DFT results

We ran DFT (PBE) on CuInSnO4 (space group Pmc21) (at 10 GPa) and found that its electronic DOS in a window of about ±0.4 eV centered on the Fermi energy is 0.178 states/eV per atom.

We ran DFT (LDA) on CsCl-type TiRu (under 1.5 GPa pressure) and found that its electronic DOS in a window of about ±0.2 eV centered on the Fermi energy is 0.259 states/eV per atom and its Fermi velocity averaged over the Fermi surface is 7.570 10⁵ m/s.

We ran DFT (PBEsol) on Y2Fe2O3S3 (space group P-4m2) and found that its heat of formation is -1.6 eV/atom.

We ran DFT (PBEsol) on PtF2 (space group P42/mnm) and found that its electronic DOS in a window of about ±0.2 eV centered on the Fermi energy is 0.744 states/eV per atom.

When a freestanding sheet of ordered InSe0.5S0.5 (strained -1.2% along both in-plane axes) is calculated with MS2 (remark: doubtful), the ionization potential is 6.6 eV.

We ran DFT (PBEsol) on ZnSnO3 (space group C2/m) (-2% uniaxial strain along [010]) and found that its mean atomic volume is 12 Å³/atom.

We ran DFT (PBE) on BiRuO3 (space group R3c) (-1.5% uniaxial strain along [0001]) and found that its mean atomic volume is 12 Å³/atom.

Measurements on unstrained Mg1 O1 (Fm-3m) find a static permittivity of 9.7 (298 K). We ran DFT (PBE) on Mg1 O1 (space group Fm-3m, cubic) ((111) in-plane biaxial strain of -1.6%) and found that its static dielectric constant κ is 10.

Measurements on unstrained Pb2 Se4 Si1 (P21/c) find a volume of 27.97 Å³/atom (diffraction). We ran DFT (PBEsol) on Pb2 Se4 Si1 (space group P2_1/c, monoclinic) ((001) in-plane biaxial strain of +1.5%) and found that its mean atomic volume is 28 Å³/atom.

We ran PET-MAD-S 1.6 (machine-learned potential) on C7 Si6 Sn1 (space group R3m, rhombohedral) and found that its bulk modulus is 197 GPa.

We ran PET-OMat-S (machine-learned potential) on fluorite CdF2 (space group Fm-3m, cubic) ((111) in-plane biaxial strain of +1%) and found that its elastic strain energy is 0.608 meV atom⁻¹ and its ⟨σ∥⟩ (tension positive) is 0.728 GPa.

We ran DFT (PBEsol) on Cr1 F3 Tl1 (space group P4/mmm, tetragonal) (at the lattice parameters of KCrF3) and found that its average nearest-neighbor distance ⟨dNN⟩ is 2.232 Å and its average of the 12 shortest interatomic distances from the Tl site is 2.915 Å.

In the lab, unstrained CrPb2O5 (C2/m) shows a volume of 16.03 Å³/atom (diffraction). We ran DFT (r2SCAN) on phoenicochroite (CrPb2O5) (+1.6% [100] uniaxial strain) and found that its mean atomic volume is 16 Å³/atom.

When ordered Mg0.2Cd0.8O (space group Cm, monoclinic) (under 2.5 GPa pressure) is calculated with DFT (PBEsol), the mean atomic volume is 15 Å³/atom.

When Re1 S4 W1 (space group P-6m2, hexagonal) (under 1 GPa pressure) is calculated with rVV10, the mean atomic volume is 18 Å³/atom.

When La1 N1 O2 Zr1 (Pnma) is measured, the band gap is 2.8 eV. We ran DFT (PBEsol) on La1 N1 O2 Zr1 (space group Pmma, orthorhombic) and found that its calculated min. direct gap is 1.320 eV.

When C3 Si2 Ta3 W2 (space group R3m, rhombohedral) is calculated with DFT (PBE), the electronic DOS in a window of about ±0.2 eV centered on the Fermi energy is 0.627 states/eV per atom.

When ordered Sn0.25Si0.25Ge0.5 (space group P3m1, trigonal) is calculated with rSCAN, the electronic DOS in a window of about ±0.2 eV centered on the Fermi energy is 0.025 states/eV per atom.

We ran DFT (r2SCAN) on Co1 Ge4 Ni7 Si4 (space group Pm, monoclinic) ((010) in-plane biaxial strain of -2%) and found that its electronic DOS in a window of about ±0.4 eV centered on the Fermi energy is 0.278 states/eV per atom, its elastic strain energy is 6.052 meV atom⁻¹ and its ⟨σ∥⟩ (tension positive) is -3.974 GPa.

We ran PET-OMAD-S (machine-learned potential) on Al1 N2 W1 (space group P-6m2, hexagonal) and found that its mean atomic volume is 9 Å³/atom.

We ran DFT (PBEsol) on ordered Hf0.25Zr0.75O2 (space group Pmm2, orthorhombic) (+2.4% [001] uniaxial strain) and found that its mean atomic volume is 11 Å³/atom.

We ran DFT (PBEsol) on C1 Fe1 O2 Sr1 (space group P4/mmm, tetragonal) (-4.5% [001] uniaxial strain) and found that its cell length a is 4.020 Å, its lattice parameter c is 3.454 Å, its density is 5.578 g/cm³, its average nearest-neighbor distance ⟨dNN⟩ is 2.025 Å, its minimum first-shell distance around O is 2.010 Å and its maximum distance from O to its first-shell neighbors is 2.010 Å.

When F3 Li2 Na1 (space group I4/mmm, tetragonal) is calculated with DFT (PBE), the calculated band gap is 7.3 eV.

We ran DFT (LDA) on Ge2Sc2Te5 (space group P-3m1) (+2.4% biaxial strain in the (0001) plane, other dimensions held) and found that its elastic strain energy is 10.19 meV atom⁻¹ and its ⟨σ∥⟩ (tension positive) is 2.370 GPa.

We ran B3LYP on Ba3 S6 W1 (space group Fm-3m, cubic) and found that its calculated min. direct gap is 1.207 eV.

When La1 Li1 O2 (space group P4/mmm, tetragonal) is calculated with PBE+D3(BJ), the heat of formation is -2.8 eV/atom.

We ran DFT (PBEsol) on Sr2ZrSnO6 (space group I4/m) (-1.6% uniaxial strain along [001]) and found that its static dielectric constant κ is 27.

We ran EAM (force field) on W5Mo3 (space group R32) and found that its Hill-averaged shear modulus GH is 127.2 GPa, its E_Hill is 331.5 GPa, its C11 is 441.7 GPa, its C12 is 188.8 GPa, its C13 is 209.2 GPa and its C33 is 417.6 GPa.

When Cu1 Fe1 Mn4 S8 (space group F-43m, cubic) is calculated with DFT (PBEsol), the net magnetization is 0.5 μ_B/atom.

When Ge1 N4 Sn2 (space group P2_1/m, monoclinic) is calculated with PET-MAD-S 1.6 (machine-learned potential), the bulk modulus is 138 GPa.

When As3 O9 V1 (space group Cc, monoclinic) is calculated with DFT (r2SCAN), the net magnetization is 0.0 μ_B/atom.

We ran DFT (PBE) on NbWMo5 (space group Fmm2) and found that its electronic DOS in a window of about ±0.2 eV centered on the Fermi energy is 0.525 states/eV per atom.